Computed values

## Cu4 Pd1 Pt5 (#123)
hybrid DFT (HSE06) results
calculated band gap: 0.00 eV

## Al1 P3, (10-11)-oriented film, t ≈ 10 Å, outermost Al atoms replaced with In
DFT-PBEsol results
electron affinity χ: 3.94 eV

## Ca1 La2 Pd1, (100)-oriented film, ≈11-Å-thick layer with the outermost Ca substituted by Ba, indices in the ordered crystal's lattice basis
DFT-PBEsol results
average nearest-neighbor distance: 2.955 Å
z_max − z_min of the atomic positions: 11.19 Å
nearest-neighbour distance from a substitution site to the rest of the slab: 3.728 Å

## Ag6 Al1 Mg5 (#12)
r²SCAN+SOC results
average DOS within approximately ±0.4 eV of the Fermi level: 0.254 states/eV per atom

## (010)-oriented Mg1 Pb2 S3 surface (#71), 11.5-Å-thick slab
hybrid DFT (HSE06) results
calculated minimum direct energy gap: 2.192 eV

## Ti6InGaO2 (Amm2)
DFT (r2SCAN) results
volumetric mass density: 5.888 g/cm³
average nearest-neighbor distance: 2.223 Å
cell parameter a: 8.548 Å
b: 3.076 Å
c-axis lattice parameter: 10.80 Å
average distance from Ga to its 8 nearest neighbors: 2.707 Å

## Ga1 Ni6 Zn8 (#148)
DFT (r2SCAN) results
average DOS within approximately ±0.4 eV of the Fermi level: 0.498 states/eV per atom

## Ir1 Si1 Ta1 (#62)
DFT-PBEsol results
volume per atom: 14.5 Å^3/atom
lab value: volume = 14.64 Å³/atom (diffraction)